{"compound": "rutile-type CrO2", "method": "r2SCAN", "volume [Å³/atom]": 9.4, "experiment": "volume = 9.50 Å³/atom (diffraction)"}
{"compound": "Ba3NiTa2O9", "space_group": "P-3m1", "method": "r2SCAN+rVV10, with HSE06's ε∞", "static dielectric constant": 23.6, "experiment": "static permittivity = 23 (perovskite, ceramic, microwave, about 7 GHz)"}
{"compound": "AlHfAu2", "space_group": "Fm-3m", "method": "PBE", "volume [Å³/atom]": 18.1}
{"compound": "rocksalt MgS", "space_group": "Fm-3m", "system": "r2SCAN-optimized structure", "method": "HSE06", "remark": "on the structure from r²SCAN", "electronic permittivity": 4.95, "experiment": "electronic permittivity = 5.11 (rock-salt)"}
{"compound": "PbO", "space_group": "P4/nmm", "method": "r2SCAN0", "volume [Å³/atom]": 21.1, "experiment": "volume = 19.88 Å³/atom (300 K, diffraction)"}
{"compound": "full-Heusler SnNbNi2", "method": "PBE0", "volume [Å³/atom]": 14.4, "experiment": "volume = 14.74 Å³/atom (diffraction)"}
{"compound": "beta-GaS", "system": "r2SCAN+rVV10 optimized structure", "method": "PBEsol", "remark": "on the structure from r²SCAN+rVV10, of the electrons alone, at long wavelengths", "refractive index": 2.54, "birefringence": 0.351, "experiment": "refractive index = 2.715 (at 633 nm)"}
{"compound": "orthorhombic LaInO3", "space_group": "Pnma", "method": "rVV10", "lattice constant a [Å]": 6.042, "lattice constant b [Å]": 8.348, "lattice constant c [Å]": 5.798, "experiment": "a = 5.938, b = 8.214, c = 5.723 Å (295 K, X-ray diffraction, on the paper's own axes)"}
{"compound": "tetragonal Na3PS4", "space_group": "P-421c", "method": "vdW-DF2", "volume [Å³/atom]": 22.5, "experiment": "volume = 21.44 Å³/atom (300 K, diffraction)"}
{"compound": "ZnCs2Ge3Te8", "space_group": "P212121", "method": "r2SCAN, corrected for spin-orbit coupling", "calculated least direct gap [eV]": 0.76, "experiment": "band gap = 1.07 eV (orthorhombic)"}
{"compound": "Sn2Na3ClF6", "space_group": "R-3c", "system": "r2SCAN-optimized structure", "method": "evGW0", "calculated band gap [eV]": 6.08, "experiment": "band gap = 3.88 eV (UV-vis-NIR diffuse reflectance)"}
{"compound": "Heusler Ni2MnSn", "space_group": "Fm-3m", "method": "revPBE", "volume [Å³/atom]": 14.2, "experiment": "volume = 13.85 Å³/atom (diffraction)"}
{"compound": "cubic perovskite NiKF3", "method": "vdW-DF3-opt2", "remark": "in its own antiferromagnetic order", "magnetic moment [μB/atom]": 0.00}
{"compound": "Pb2Nb2O3(SeO3)4", "space_group": "C2/c", "method": "vdW-DF-cx", "lattice constant a [Å]": 26.638, "lattice constant b [Å]": 7.016, "lattice constant c [Å]": 7.668, "cell angle β [degrees]": 94.01}
{"compound": "1T-ZrS2", "space_group": "P-3m1", "method": "MS2", "volume [Å³/atom]": 24.3}
{"compound": "6H-ZnBa3Sb2O9", "method": "LDA", "static dielectric constant": 21.6, "experiment": "static permittivity = 13 (ceramic, at 7.7 GHz)"}
{"compound": "eulytine (Bi4Si3O12)", "method": "optB86b-vdW", "formation energy [eV/atom]": -2.13}
{"compound": "cubic CrN", "method": "optB88-vdW", "formation energy [eV/atom]": -0.68, "experiment": "formation enthalpy = -117 kJ/mol, or -0.608 eV/atom (298 K, Kubaschewski thermochemical tables)"}
{"compound": "Ni3TeO6", "space_group": "R3", "method": "r2SCAN", "cohesive energy [eV per atom]": 4.50}
{"compound": "uvarovite (Cr2Ca3Si3O12)", "method": "RPBE", "spin moment of Cr [μB]": 2.44}
{"compound": "B2 AgMg", "space_group": "Pm-3m", "method": "MS2", "elastic constant C33 [GPa]": 91.3, "elastic constant C44 [GPa]": 56.3, "elastic constant C66 [GPa]": 56.3, "experiment": "C44 = 47.5 GPa (at 300 K, by ultrasonic pulse-echo, on a single crystal)"}
{"compound": "scheelite-type WPbO4", "method": "PBE+U", "bulk modulus [GPa]": 66, "experiment": "bulk modulus = 64 GPa (scheelite type, 298 K, K' fixed at 4)"}
{"compound": "AlNb4C3 MAX phase", "method": "r2SCANh", "volume [Å³/atom]": 12.9}
{"compound": "Pb7O7BBr3", "space_group": "C2/c", "method": "r2SCAN+D4", "lattice constant a [Å]": 16.317, "lattice constant b [Å]": 8.942, "lattice constant c [Å]": 21.371, "cell angle β [degrees]": 98.09}
{"compound": "sanmartinite (WZnO4)", "method": "B3LYP", "remark": "the highest polar mode's", "TO phonon at Γ [cm⁻¹]": 863}
{"compound": "Hg3Tl2Se4", "space_group": "C2/c", "method": "LDA", "lattice constant a [Å]": 11.676, "lattice constant b [Å]": 6.924, "lattice constant c [Å]": 12.837, "cell angle β [degrees]": 117.27}
{"compound": "ThO2", "space_group": "Fm-3m", "method": "AM05", "isotropic shear modulus [GPa]": 94.1, "isotropic Young's modulus [GPa]": 244, "isotropic Poisson's ratio": 0.295, "elastic constant C11 [GPa]": 367, "elastic constant C12 [GPa]": 114, "elastic constant C13 [GPa]": 114, "experiment": "shear modulus = 95 GPa (typical, dense ceramic), Young's modulus = 261 GPa (polycrystal, 298 K, resonance), Poisson's ratio = 0.275 (ceramic, density 9.722 g/cm3), C11 = 367 GPa (fluorite, single crystal), C12 = 106 GPa (fluorite, single crystal, 300 K, ultrasonic pulse-echo)"}
{"compound": "spinel Rh2CuS4", "space_group": "Fd-3m", "method": "PBE", "lattice constant a [Å]": 9.865, "experiment": "a = 9.791 Å (diffraction)"}
{"compound": "Ba2B10O17", "space_group": "P-1", "method": "vdW-DF-cx", "volume [Å³/atom]": 10.6, "experiment": "volume = 10.64 Å³/atom (296 K, diffraction)"}
{"compound": "Cu2NiSn", "space_group": "Fm-3m", "method": "HSE06+D3", "magnetic moment [μB/atom]": 0.06}
{"compound": "Cu4O3", "space_group": "I41/amd", "method": "r2SCANh", "calculated least direct gap [eV]": 1.85, "experiment": "Cu4O3 (paramelaconite, I41/amd): smallest direct gap = 1.37 eV (film, 300 K, UV-Vis-NIR transmission and reflectance)"}
{"compound": "YAP (AlYO3)", "method": "MS2", "isotropic shear modulus [GPa]": 123, "isotropic Young's modulus [GPa]": 308, "isotropic Poisson's ratio": 0.252, "elastic constant C11 [GPa]": 310, "elastic constant C12 [GPa]": 135, "elastic constant C13 [GPa]": 130}